Computed values

r2SCAN run on GdNiO₃ (Pnma) (remark: the magnetic order is undecided) finished: max. atomic moment = 6.86 μ_B, saturation magnetization = 1.74 T, spin polarization ratio at the Fermi energy (absolute value) = 100 %, energy advantage of parallel spin alignment over the best alternative arrangement = 1 meV per magnetic atom [observed: saturation moment per atom 1.5 μB (powder, in a saturating field, 2 K, magnetization to 14 T)]
the RPA on formation and cohesion (on r2SCAN's orbitals) run on Ba₃CaO₄ (Amm2) finished: cohesive energy in the random-phase approximation = 4.90 eV/atom, formation energy from exact exchange plus RPA correlation (EXX+RPA) = -2.80 eV/atom
r2SCAN run on Zr₆Co₂₃ (Fm3̄m) finished: bulk modulus B_0 = 173 GPa
r2SCAN run on Tl3PaF8 (Pm-3m) finished: density = 7.14 g/cm³, formation energy ΔE_cp relative to the most competing phases = 7 meV per atom, E_coh = 4.68 eV/atom